Simulation summary

Formula	Symmetry	Case	Method	Computed smallest direct gap [eV]	measured
monoclinic GaAlO3	C2/m	-1% biaxial strain parallel to (001)	PBE0@PBE	6.287	GaAlO3 (alloy, R-3c): band gap 6.45 eV (film, XPS energy-loss onset)